Formula  Space group  System  Theory  Remark  Result  observed
NaScO2  P63/mmc  -  PET-OMat-S (machine-learned potential)  -  V/N 12.1 Å3/atom  NaScO2 (R-3m): volume = 11.77 Å³/atom (diffraction)
CoSnO2  P63/mmc  -  HISS  without LO-TO splitting  highest-frequency Γ mode without LO–TO splitting 646 cm⁻¹  -
LaLuCo2Si2  Imma  -  HISS  doubtful  calculated energy band gap 0.27 eV  -
PbMg4Te2Se3  Cm  -  DFT-HSE06  -  V/N 31.2 Å3/atom  -
tribarium diantimonide  P-3m1  -  rev-vdW-DF2  -  lowest zone-centre optic mode frequency (negative when imaginary) 59.26 cm⁻¹  -
ordered ZnS0.25Se0.5Te0.25  Pmm2  -  optB86b-vdW  -  calculated energy band gap 1.00 eV  -
YPdCu4  R3m  -  MACE-MPA-0 (machine-learned potential)  without LO-TO splitting  highest-frequency Γ mode without LO–TO splitting 272 cm⁻¹  -
K3MgZnBiO6  C2  -  DFT-r2SCAN  without LO-TO splitting  highest-frequency Γ mode without LO–TO splitting 546 cm⁻¹  -
Ag5BiF8  C2/m  -  DFT-PBEsol  -  V/N 16.1 Å3/atom  -
Hf2WN3  I4/mmm  -  DFT-r2SCAN  -  ρ_0λ along c 126.2 10⁻¹⁶ Ω m²  -
Ba4N2HCl  R-3m  -  DFT-PBEsol  without LO-TO splitting  highest-frequency Γ mode without LO–TO splitting 724 cm⁻¹  -
Ba2LuPO6  Fm-3m  -  DFT (LDA)  -  m_e* 0.41 m₀  -
TiRh3  Pm-3m  +3% uniaxial strain along [001]  PET-OMAD-S (machine-learned potential)  without LO-TO splitting  highest-frequency Γ mode without LO–TO splitting 220 cm⁻¹  -
ordered Sr2TeBr0.5Cl1.5  Cm  -  HSE06+D3(BJ)  -  calculated energy band gap 3.80 eV  -
MgZn4S3Se2  R3m  +2.4% uniaxial strain along [1-100]  DFT-PBEsol  without LO-TO splitting  highest-frequency Γ mode without LO–TO splitting 375 cm⁻¹  -
rock salt cadmium sulfide  Fm-3m  -  vdW-DF-C09  -  V/N 20.0 Å3/atom  CdS (F-43m): volume = 24.81 Å³/atom (diffraction)
CdO  I4/m  +3.6% uniaxial strain along [100], other dimensions held  DD-r2SCANH  -  calculated energy band gap 2.08 eV  unstrained CdO (Fm-3m): optical gap = 2.5 eV (direct)
Pd3Zn  P-6m2  -  HSE12s  -  DOS within ~0.2 eV of E_F 0.381 states/eV per atom; average electron speed at the Fermi level 6.844 10⁵ m/s  -
Ba2Mn2FeCoP4  C222  at 9 GPa  HSEsol+SOC  -  calculated energy band gap 0.00 eV  -
ScHfN2  P63/mmc  -  DFT-HSE06  -  V/N 11.5 Å3/atom  -
Mg3Sc3Au2  P-62m  -  DFT-PBEsol  without LO-TO splitting  highest-frequency Γ mode without LO–TO splitting 273 cm⁻¹  -
magnesium telluride  R-3m  +1% biaxial strain in the (0001) plane  MACE-MPA-0+D3(BJ) (machine-learned potential)  -  lowest zone-centre optic mode frequency (negative when imaginary) 61.94 cm⁻¹  -
Mn2SnSe4  P2/m  -  DFT-PBEsol  doubtful: it relaxed to a cell whose proportions differ from the given one's by over 8%  DOS within ~0.2 eV of E_F 0.254 states/eV per atom; G_H 31.12 GPa; Young's modulus (Voigt–Reuss–Hill average) 77.17 GPa; largest local spin magnetic moment μ_spin 4.104 μB; isotropic Poisson ratio (VRH) 0.240; speed of sound (longitudinal, polycrystalline) 3.881 km/s  -
bismuth tantalate  Pnc2  -  MACE-MPA-0+D3(BJ) (machine-learned potential)  -  E_f -2.42 eV atom⁻¹  -